Simulation summary

Crystal	Symmetry	System	measured	Method	Result
Cd	Fm-3m	-	Cd (P63/mmc): volume 21.59 Å³/atom (diffraction)	DFT-LDA	volume per atom 20 A^3/atom
tetragonal AlInSb$_{2}$	P$\bar{4}$m2, #115	-	-	DFT (PBEsol)	volume per atom 32 A^3/atom
tetragonal CGe$_{2}$Si	P$\bar{4}$m2, #115	under biaxial strain of -1% in the (100) plane	-	GFN1-xTB (tight binding)	volume per atom 18 A^3/atom
epsilon1-Cu$_{3}$Ge	-	sheared by +1.2% between the [001] and [100] axes	-	DFT (PBEsol)	average DOS within approximately ±0.2 eV of the Fermi level 0.274 states/eV per atom; strain energy E$_{s}$ 0.318 meV per atom; τ 0.660 GPa